| compound | space group | case | functional | remark | result | observed |
|---|---|---|---|---|---|---|
| A15 Nb3Pb | Pm-3n | Ga substituting for Pb, 1 in 8 | PBE | doubtful | electronic density of states near the Fermi level (within about 0.4 eV) 1.081 states/eV per atom | - |
| GeSi4C4Sn | P3m1 | neutral Si vacancy defect (VSi) (site 3 of 4), supercell size: 30 atoms | r2SCAN | - | electronic density of states near the Fermi level (within about 0.4 eV) 0.193 states/eV per atom | - |
| Y2AlSi2 | C2/m | - | PBE | - | electronic density of states near the Fermi level (within about 0.4 eV) 0.433 states/eV per atom | - |
| MnZn | Pm-3m | - | WC | - | electronic density of states near the Fermi level (within about 0.4 eV) 0.588 states/eV per atom; spin polarization around the Fermi energy -40.19 %; largest single-site spin moment (m_max) 2.804 μ_B | Mn0.50Zn0.50 (alloy, β1, CsCl type, Pm-3m): ordered moment = 3.4 μB (for Mn, canted, total Mn moment, neutron diffraction) |
| RuCuAl4 | R-3m | Zn substituting for Cu, 14.3% Zn | PBE | - | electronic density of states near the Fermi level (within about 0.4 eV) 0.399 states/eV per atom | - |
| YCu | Pm-3m | La substituting for Y, 3.7% La | PBEsol | - | electronic density of states near the Fermi level (within about 0.4 eV) 0.685 states/eV per atom | - |
| TaWMo2S8 | Pmm2 | neutral Ta on the Mo site (TaMo) (site 1 of 2), supercell size: 24 atoms | vdW-DF-cx | doubtful | electronic density of states near the Fermi level (within about 0.4 eV) 0.339 states/eV per atom | - |
| CuAl3 | P-3m1 | - | LDA | - | electronic density of states near the Fermi level (within about 0.4 eV) 0.313 states/eV per atom | - |
| beta-LiAl | Fd-3m | Zn substituting for Al, 12.5% Zn | r2SCAN | doubtful | electronic density of states near the Fermi level (within about 0.4 eV) 0.150 states/eV per atom | - |
| hcp Co | - | - | PBEsol | - | electronic density of states near the Fermi level (within about 0.4 eV) 1.002 states/eV per atom; spin polarization around the Fermi energy -45.44 %; largest single-site spin moment (m_max) 1.587 μ_B | ordered moment = 1.71 μB (powder, for Co) |
| TiTaSi4 | F222 | Ni incorporated on the Si sublattice (NiSi) (14-fold site), on 1 of 24 sublattice sites | PBEsol | - | electronic density of states near the Fermi level (within about 0.4 eV) 0.340 states/eV per atom | - |
| face-centered cubic Pd | - | Cu on a lattice site (CuPd), 3.7% Cu doping | PBEsol | doubtful | electronic density of states near the Fermi level (within about 0.4 eV) 1.495 states/eV per atom | - |
| In3Cu5O4 | P2 | - | r2SCAN | doubtful | electronic density of states near the Fermi level (within about 0.4 eV) 0.166 states/eV per atom | - |
| MgAl3B8 | Pmmm | neutral Al vacancy defect (VAl) (site 2 of 2), supercell size: 48 atoms | LDA | - | electronic density of states near the Fermi level (within about 0.4 eV) 0.112 states/eV per atom | - |
| GdLaPd2Sb4 | P4mm | - | PBE | - | electronic density of states near the Fermi level (within about 0.4 eV) 0.686 states/eV per atom; spin polarization around the Fermi energy -14.68 %; largest single-site spin moment (m_max) 6.762 μ_B | - |
| Mg4CoNi | C222 | - | PBEsol | - | electronic density of states near the Fermi level (within about 0.4 eV) 0.727 states/eV per atom; spin polarization around the Fermi energy -32.42 %; largest single-site spin moment (m_max) 0.813 μ_B; formation energy referenced to the P6222 phases of Mg2Ni and Mg2Co 24.01 meV/atom | - |